Computed values

Task: estimate the PBEsol+D3(BJ) result for CsNaHgSe2 (I-4m2).
Answer: electron band mass 0.11 m_0

Q: What does AM05 give for TiPtAuAg (I-4m2)?
A: The enthalpy of formation is -0.40 eV/atom.

Task: estimate the MACE-MPA-0 (machine-learned potential) result for Cs2CdS2 (Ibam) (-0.8% equibiaxial strain in (010)).
Answer: cell volume per atom 35.7 Å^3/atom

Task: estimate the revM11 result for Pb3MgS2Se2 (R3m).
Answer: computed smallest direct gap 5.896 eV

Task: estimate the HSE06 result for IrAgCu3 (Cm) (+1.2% equibiaxial strain in (001)).
Answer: computed energy band gap 0.00 eV

Task: estimate the GW (G0W0 from r2SCAN) result for Cd2SeTe (P3m1).
Answer: computed smallest direct gap 1.143 eV

Task: estimate the PET-MAD-S 1.6 (machine-learned potential) result for Cd3HgZn2Te6 (Cm) ((100) biaxial strain, ε_∥ = +3%, ε_⊥ = 0).
Answer: strain-induced change in total energy 14.93 meV per atom and mean in-plane stress σ_∥ (positive = tensile) 2.283 GPa

Task: estimate the MS0 result for LuInV2O8 (I-4m2).
Answer: cell volume per atom 12.6 Å^3/atom

Q: What does r2SCAN+D3(BJ) give for rutile germanium(IV) oxide (P42/mnm) (+2% uniaxial strain parallel to [110])?
A: The strain-induced change in total energy is 5.106 meV per atom and the uniaxial normal stress (compression negative) is 8.611 GPa.

Q: What does PBEsol give for TaRh2Ga (P4/mmm)?
A: The ρ is 13.20 g/cm³, the mean distance to the closest neighbouring atom is 2.632 angstrom, the lattice parameter along the a axis is 2.867 angstrom, the unit cell dimension c is 6.985 angstrom and the mean Ta-site bond distance (CN = 12) is 2.803 angstrom.

Q: What does rev-vdW-DF2 give for SiH (R-3m)?
A: The cell volume per atom is 16.0 Å^3/atom.
Measurements on SiH (P-3m1) find a volume of 17.15 Å³/atom (diffraction).

Q: What does PBEsol give for AuAsO2 (P21/m) (+0.8% equibiaxial strain in (001))?
A: The minimum optical phonon frequency ω_min at the Γ point (imaginary modes negative) is 36.74 cm-1, the average high-frequency dielectric constant is 8.079 and the mean long-wavelength refractive index is 2.842.

Q: What does r²SCAN give for MgAg2Al2 (C2/m) (remark: without LO-TO splitting)?
A: The ω_max(Γ) is 342 cm-1.

Q: What does HSE06+D3(BJ) give for TiSnTaSe6 (P3m1) (+1% equibiaxial strain in (10-10))?
A: The near-Fermi-level density of states (DOS, window half-width ≈ 0.2 eV) is 0.248 states/eV per atom, the strain-induced change in total energy is 1.379 meV per atom and the mean in-plane stress σ_∥ (positive = tensile) is 1.016 GPa.

Q: What does r²SCAN give for Hf2GaC (R3m)?
A: The phonon contribution to the basal-plane electrical resistivity at 300 K is 13.95 μΩ·cm, the phonon-limited resistivity along the c axis at 300 K is 115.8 μΩ·cm, the total EPC strength λ is 0.277 and the electron MFP at 300 K is 11.00 nm.

Task: estimate the LDA result for Y2Ir2Li (Immm) (remark: doubtful: it includes the strain energy of another functional's geometry).
Answer: enthalpy of formation -0.62 eV/atom